We ran MACE-MPA-0 (machine-learned potential) on MgAl2N2 (R-3m) (remark: without LO-TO splitting) and found that its highest optical phonon frequency at Γ is 634 1/cm. When Li8HfO6 (R-3) (+1.6% biaxial strain in the (0001) plane, other dimensions held) is calculated with DFT-PBEsol, the E(ε) − E(0) is 3.053 meV/atom and the average in-plane stress (σxx + σyy)/2 (tensile > 0) is 3.619 GPa. In the lab, Co (Fm-3m) shows a Young's modulus of 199.7 GPa (β (fcc), 298 K) and a C11 of 225 GPa (298 K). In the lab, Co (P63/mmc) shows a shear modulus of 78 GPa. When Co (Fm-3m) is calculated with RPBE, the N(E) within ~0.2 eV of EF is 1.209 states/eV per atom, the average Fermi velocity is 3.655 10⁵ m/s, the spin polarization near the Fermi level is -74.64 %, the arithmetic mean of the Voigt and Reuss shear moduli is 92.10 GPa, the E_Hill is 237.5 GPa and the single-crystal elastic constant C11 is 260.4 GPa. We ran optB88-vdW on CdSnSb2 (I-42d) (+0.75% isotropic strain within the (001) plane) and found that its mean atomic volume is 37.1 Å³/atom. When Ge2N2O (Cmc21) is calculated with PBE+U, the theoretical minimum direct energy gap is 2.972 eV. We ran PBE+D3(BJ) on SnCSi2Se8 (P3m1) (remark: doubtful: it includes the strain energy of another functional's geometry) and found that its formation energy is 0.49 eV per atom. We ran SevenNet-l3i5 (machine-learned potential) on BiNiO3 (R3c) (remark: doubtful: it relaxed to a cell whose proportions differ from the given one's by over 8%) and found that its bulk modulus is 110 GPa. We ran DFT-r2SCAN on GeBi2Se2Te2 (I-4m2) and found that its mean atomic volume is 30.1 Å³/atom. When SnWO5 (Pm) (uniaxial strain ε = -2.4% along [001]) is calculated with SevenNet-l3i5 (machine-learned potential), the E(ε) − E(0) is 2.419 meV/atom and the uniaxial stress (tension positive) is -2.241 GPa. We ran DFT-PBE on Ba2ZrTiO6 (P4/mmm) (+3% biaxial strain in the (100) plane) and found that its lattice constant c is 4.285 Å, its density is 5.742 g/cc, its average nearest-neighbor distance is 2.221 Å, its shortest Ti–neighbor distance in the first coordination shell is 2.011 Å, its longest Ti bond length in the first coordination shell is 2.142 Å and its out-of-plane strain ε⊥ for the (100) orientation is -1.734 %. In experiments on Ba2CaTeO6 (Fm-3m), the highest zone-centre phonon is 748 cm⁻¹ (powder, Raman). When Ba2CaTeO6 (Fm-3m) is calculated with DFT-PBE (remark: without LO-TO splitting), the highest optical phonon frequency at Γ is 703 1/cm. When Co3Ni3Cd2N2 (Pmmm) (+1.5% uniaxial strain along [100]) is calculated with DFT-PBE, the theoretical VBM–CBM gap is 0.00 eV. When ZrGeO4 (Cmmm) is calculated with rigid-ion Morse (force field), the min. optical phonon freq. at Γ (imag. as negative) is 137.3 1/cm. When Ag2CuSn (Pmm2) is calculated with DFT (LDA) (remark: doubtful: the k-mesh, or the interpolation on it, may be too coarse), the N(E) within ~0.2 eV of EF is 0.279 states/eV per atom. When unstrained NbN (P-6m2) is measured, a = 2.94, c = 2.79 Å (diffraction). When unstrained NbN (hexagonal) is measured, the density is 8.4 g/cm³. We ran DFT-PBE on WC-type NbN (-1.6% isotropic strain within the (10-10) plane) and found that its lattice constant c is 2.835 Å, its density is 8.309 g/cc, its average nearest-neighbor distance is 2.210 Å, its shortest Nb–neighbor distance in the first coordination shell is 2.210 Å, its longest Nb bond length in the first coordination shell is 2.228 Å and its out-of-plane strain ε⊥ for the (10-10) orientation is 0.968 %. When zinc blende GaBi (F-43m) (uniaxial strain ε = +0.8% along [001]) is calculated with DFT-r2SCAN, the density is 7.197 g/cc, the average nearest-neighbor distance is 2.754 Å, the shortest Bi–neighbor distance in the first coordination shell is 2.754 Å, the longest Bi bond length in the first coordination shell is 2.754 Å and the average Poisson strain is -0.264 %. When AuNiSn2 (P-6m2) is calculated with DFT (LDA), the N(E) within ~0.2 eV of EF is 0.430 states/eV per atom. In experiments on NaCl (Fm-3m), the volume is 22.42 Å³/atom (295 K, diffraction). When rock salt NaCl is calculated with PBE+D3(BJ), the mean atomic volume is 21.6 Å³/atom. When PbGe2 (P-6m2) is calculated with DFT-PBE, the density is 6.539 g/cc, the average nearest-neighbor distance is 2.600 Å, the lattice parameter along the a axis is 4.356 Å, the lattice constant c is 21.79 Å and the average distance from the Pb site to its 4 nearest neighbors is 2.769 Å. We ran PET-OMat-S (machine-learned potential) on ZrNbZn2 (Amm2) and found that its formation energy is -0.10 eV per atom. When SrLa4HgSe8 (I-4) is calculated with PET-MAD-S 1.6 (machine-learned potential) (remark: without LO-TO splitting), the highest optical phonon frequency at Γ is 170 1/cm. We ran DFT-PBE on MnFePtNi (Pmm2) (remark: doubtful) and found that its magnetic moment per atom is 0.00 μ_B/atom. We ran PET-MAD-S 1.6 (machine-learned potential) on Pt3Zn3Sn2 (Pmm2) and found that its min. optical phonon freq. at Γ (imag. as negative) is 32.89 1/cm. When Ga2AlP3 (P63mc) is calculated with optB88-vdW, the formation energy is -0.52 eV per atom.